An ultrathin sheet of Sb2Te3 (antimony telluride) (biaxially strained in plane by +3%) was studied in PBEsol, where its calculated band-gap energy equals 0.40 eV.

PbF4 in I4/mmm (at 2 GPa) was studied in HSEsol, where its calculated band-gap energy equals 3.74 eV.

Within PBE, Pb2HfTiO6 in I4/m is found to have a calculated band-gap energy of 2.17 eV.

An ultrathin sheet of SnGeSe4 was studied in HSE06@PBE, where its calculated band-gap energy equals 0.77 eV.

Within r²SCAN, L12 PtPd3 is found to have a calculated band-gap energy of 0.00 eV.

Pb2SSe in P4/mmm was studied in HSE06@PBE, where its calculated band-gap energy equals 0.47 eV. Experiment gives PbS0.5Se0.5 (alloy, Fm-3m) a band gap of 0.33 eV (300 K).

GeSiN2O in P21 ([010] axis strained uniaxially by +1%) was studied in HSE06@PBE, where its calculated band-gap energy equals 5.17 eV.

Ga2PAs in Pmn21 (in the In2PAs lattice) was studied in r²SCAN+D3(BJ)-ATM, where its calculated band-gap energy equals 0.00 eV. Experimentally, unstrained Ga2PAs (alloy, F-43m) has a band gap of 2.0 eV (300 K).

NiCrO4 in Cmcm (+1% uniaxial strain along [100], other dimensions held) was studied in PBEsol, where its calculated band-gap energy equals 0.00 eV.

TiVC2 in R-3m ((11-20) in-plane biaxial strain of +1%) was studied in r²SCAN, where its calculated band-gap energy equals 0.00 eV.

Pb3SnTi2O9 in Pmm2 was studied in SCAN, where its calculated band-gap energy equals 2.48 eV.

Within LDA, InTaS2Se2 in Pm ((100) in-plane biaxial strain of +1%) (remark: doubtful: the gap is so narrow that the bands may be crossed or inverted) is found to have a calculated band-gap energy of 0.10 eV.

Pb2STe in P4/mmm was studied in HSEsol, where its calculated band-gap energy equals 0.47 eV.

LiCa4GaAs4 in Cm ([001] axis strained uniaxially by +0.8%) was studied in HSE06@PBE, where its calculated band-gap energy equals 0.81 eV.

An ultrathin sheet of InGaSe2 was studied in PBE0@PBE, where its calculated band-gap energy equals 3.13 eV.

Within r²SCAN, cubic Y2O3 in Ia-3 (+2.4% biaxial strain in the (001) plane) is found to have a calculated band-gap energy of 4.49 eV. Measurements on unstrained Y2O3 (Ia-3) find a band gap of 5.6 eV (approximate).

HfFeSe in F-43m (+2.4% uniaxial strain along [111], other dimensions held) was studied in rSCAN, where its calculated band-gap energy equals 0.00 eV.

InAl2N3 in P63mc (+3.38% [1-100]/[0001] shear strain) was studied in PBE+D3(BJ), where its calculated band-gap energy equals 1.29 eV.

Within PBEsol, VFe2Co in P4/mmm (remark: doubtful) is found to have a calculated band-gap energy of 0.00 eV.

Within HSEsol, ScInN2 in R-3m is found to have a calculated band-gap energy of 3.01 eV.

Within LDA, 1T-TiSe2 in P-3m1 (-0.75% biaxial strain in the (0001) plane) is found to have a calculated band-gap energy of 0.00 eV. In the lab, unstrained TiSe2 (1T, normal state (1x1x1), P-3m1) shows a band gap of 0.08 eV (300 K, ARPES).

Within PBE0, CdZnTe2 in P3m1 is found to have a calculated band-gap energy of 2.19 eV.

Within LAK, OsBC in P63mc is found to have a calculated band-gap energy of 0.00 eV.

Within PBEsol, B2 osmium monosilicide (+1.5% [110]/[001] shear strain) is found to have a calculated band-gap energy of 0.00 eV. When unstrained OsSi (P213) is measured, the band gap is 0.34 eV (direct).

Within PBE, Na2MoCl3Br3 in R3m is found to have a calculated band-gap energy of 0.00 eV.

RuCoNiGe6 in P3m1 was studied in r²SCAN, where its calculated band-gap energy equals 0.00 eV.

MnPtTe2 in P-3m1 ([11-20] axis strained uniaxially by +1.5%) was studied in PBE, where its calculated band-gap energy equals 0.00 eV.

An ultrathin sheet of GeBiSbTe4 (uniaxial ε = +3% along the shortest lattice translation) was studied in HSE06@PBE, where its calculated band-gap energy equals 0.61 eV.

LaGeSn in I-4m2 was studied in LDA, where its calculated band-gap energy equals 0.00 eV.

OsGe in P213 ((111) in-plane biaxial strain of +0.8%) was studied in PBE, where its calculated band-gap energy equals 0.30 eV.

PdNiGeSi in Pm (+5.4% shear strain between [100] and [010]) was studied in WC, where its calculated band-gap energy equals 0.00 eV.

Within PBEsol0, BaTiO3 (barium titanate) in C2221 is found to have a calculated band-gap energy of 4.34 eV. In experiments on BaTiO3 (P4mm), the band gap is 3.25 eV.